* Bi8 Pd1 Rh2 Zn1 (Fmmm): DFT-r2SCAN density of states within about 0.4 eV of the Fermi level 0.371 states/eV per atom
* Cs1 Na2 S1 Se3 Ta1 (Cm): LAK (remark: doubtful: it includes the strain energy of another functional's geometry) formation energy -1.3 eV/atom
* Ag3 Bi1 Ga2 Se6 (I-4): DFT-r2SCAN formation energy -0.4 eV/atom
* Ag1 Bi3 Cu3 (I4mm): DFT-PBEsol (remark: without LO-TO splitting) highest zone-center phonon frequency 146 cm-1
* Al2 Ga1 N6 Sc3 (Cm), +1.6% uniaxial strain along [001]: SCAN volume 12 Å³/atom
* Fe3AlInSi3 (P-1), +1% biaxial strain in the (001) plane: MACE-MPA-0 (machine-learned potential) volume 13 Å³/atom
* CH₆N₄O₄ (P2₁/c), at 6 GPa: DD-r²SCANH (remark: doubtful: the step to a band edge, which was taken from another method's bands, may not hold here) computed smallest direct gap 4.803 eV
* Y2Zr2O7 (Fd-3m), +3.6% uniaxial strain along [001]: DFT-PBEsol computed smallest direct gap 2.685 eV
* Bi8 Ni1 Rh2 Zn1 (I4/mmm): OFR2 computed band gap 0.0 eV
* dimorphite (As₄S₃), +0.5% biaxial strain in the (001) plane: HSE06+D3 lattice constant a 9.400 Å, lattice constant b 8.196 Å, lattice constant c 10.54 Å, density 3.239 g/cm³, mean distance to the nearest neighbour 2.213 Å, shortest distance from S to its first shell of neighbours 2.208 Å; vs measured: As4S3 (Pnma): a = 11.21, b = 9.9, c = 6.58 Å (diffraction, on the paper's own axes); unstrained As4S3 (dimorphite (II), Pnma): density = 3.58 g/cm³ (natural mineral)
* Ag3 As1 K3 Sb1 (R3m): SOGGA11 volume 34 Å³/atom
* Co1 Cu2 Sc1 (P4/mmm): DFT-PBEsol formation energy -0.1 eV/atom
* Al2 Ti1 (I4₁/amd), at 5 GPa: vdW-DF-cx computed band gap 0.0 eV
* Mo1 Pt4 (I4/mmm): PET-MAD-S 1.6 (machine-learned potential) (remark: without LO-TO splitting) highest zone-center phonon frequency 242 cm-1
* Hf1 Ni2 Ru4 Zn1 (Amm2), -2.25% biaxial strain in the (001) plane: HSEsol computed band gap 0.0 eV
* C₂₀H₁₄N₂ (P-1), at 1 GPa: HSE06+D3 lattice constant a 5.601 Å, lattice constant b 8.597 Å, lattice constant c 12.94 Å, density 1.521 g/cm³, mean distance to the nearest neighbour 1.142 Å, shortest distance from C to its first shell of neighbours 1.081 Å; vs measured: C20H14N2 (P-1): a = 5.752, b = 8.88, c = 13.167 Å (single crystal, 296 K, single-crystal X-ray diffraction, on the paper's own axes)
* Ge1 Hg2 Se4 (I-42m): PET-OMAD-S (machine-learned potential) elastic constant C44 19.47 GPa, Poisson's ratio (Hill average) 0.306, longitudinal speed of sound in a polycrystal 2.500 km/s, transverse speed of sound in a polycrystal 1.322 km/s, elastic Debye temperature 145.5 K
* Bi3 S2 Sb1 Te4 (R3m): r²SCAN+D3(BJ) hole mass (harmonic mean over directions) 2.045 m_e
* CeFeGa2 (Cmcm): MS0 (remark: doubtful: it relaxed to a cell whose proportions differ from the given one's by over 8%) volume 18 Å³/atom
* Au2GaAsSe4 (I-4): PBE0-1/3 onset of strong absorption (10 per μm) 2.477 eV, reflectance at 589 nm 34.29 %, refractive index at 589 nm 3.826, extinction coefficient at 589 nm 0.000, refractive index at 193 nm 2.199, extinction coefficient at 193 nm 1.274
* scheelite-type LuVO₄: DFT-PBEsol volume 11 Å³/atom; vs measured: LuVO4 (I41/amd): volume = 12.80 Å³/atom (298 K, diffraction)
* Ge2 Pb2 Si1 (Cm), -2% uniaxial strain along [100]: DFT-r2SCAN volume 28 Å³/atom
* Hf1 S2 Se2 Ti1 (P-3m1), +1% biaxial strain in the (0001) plane: r²SCAN+D3(BJ) volume 22 Å³/atom
* La2 O6 Sc1 Y1 (P2₁/c): DFT-HSE06 volume 14 Å³/atom